Simulation summary

chalcopyrite silver aluminum selenide [I-42d, no. 122]; HSE06; computed width of the largest electronic gap close to EF: 2.300 eV; computed HOMO-LUMO energy gap ΔEHL: 2.300 eV; vs measured: band gap 2.5 eV
HfZrN2O [I4mm, no. 107]; r2SCAN+D3(BJ); computed width of the largest electronic gap close to EF: 2.179 eV; computed HOMO-LUMO energy gap ΔEHL: 2.179 eV
AcPtI, free-standing 2D crystal; HSE12; computed width of the largest electronic gap close to EF: 1.018 eV; computed HOMO-LUMO energy gap ΔEHL: 1.018 eV
ordered Cs0.75Rb0.25Br [Cmmm, no. 65], point defect Cl_Br (next to 5 Cs and 1 Rb), substitution level 1/16; PBEsol; computed width of the largest electronic gap close to EF: 4.280 eV; computed HOMO-LUMO energy gap ΔEHL: 4.280 eV
ordered BaSe0.25Te0.75 [Pmmm, no. 47], point defect Bi_Te (site 2 of 2), substitution level 1/12; HSE06; computed width of the largest electronic gap close to EF: 0.961 eV; net spin magnetisation per cell: 1 Bohr magnetons; maximum local spin moment: 0.345 Bohr magnetons
tetragonal SrHfO3 [I4/mcm]; mBJ; computed width of the largest electronic gap close to EF: 5.598 eV; computed HOMO-LUMO energy gap ΔEHL: 5.598 eV; vs measured: SrHfO3 (cubic perovskite, Pm-3m): band gap 6.1 eV
LaSO [Cmce]; HSE06; computed width of the largest electronic gap close to EF: 2.485 eV; computed HOMO-LUMO energy gap ΔEHL: 2.485 eV; vs measured: optical gap 2.56 eV (the onset of absorption within the sulphur pairs, at an unstated temperature, by diffuse reflectance, on a powder)
Ge2Sb2SeTe4 [Cm], Cd substituting for Sb (next to 2 Se and 4 Te), 1 in 8; HSE06 (remark: doubtful); computed width of the largest electronic gap close to EF: 0.276 eV; computed HOMO-LUMO energy gap ΔEHL: 0.000 eV; vs measured: Ge2Sb2SeTe4 (alloy, R-3m): band gap 0.59 eV (film, FTIR reflectance and ellipsometry)
columbite titanium dioxide; HSE06; computed width of the largest electronic gap close to EF: 4.193 eV; computed HOMO-LUMO energy gap ΔEHL: 4.193 eV; vs measured: TiO2 (Pbcn): band gap 3.18 eV (powder, nanostructure, valence-loss EELS and UV-VIS diffuse reflectance)
La2YLuO6 [P21/c, no. 14], point defect Ba_La, substitution level 1/8; PBEsol; computed width of the largest electronic gap close to EF: 4.264 eV; computed HOMO-LUMO energy gap ΔEHL: 0.000 eV
Cd7ZnS6Se2 [P3m1, no. 156], neutral point defect v_Se (next to 4 Cd), supercell of 48 atoms; r2SCAN; computed width of the largest electronic gap close to EF: 1.601 eV; computed HOMO-LUMO energy gap ΔEHL: 1.601 eV
4H-tin disulfide; vdW-DF-cx; computed width of the largest electronic gap close to EF: 0.834 eV; computed HOMO-LUMO energy gap ΔEHL: 0.834 eV; vs measured: band gap 2.22 eV (4-layer polytype, optical absorption)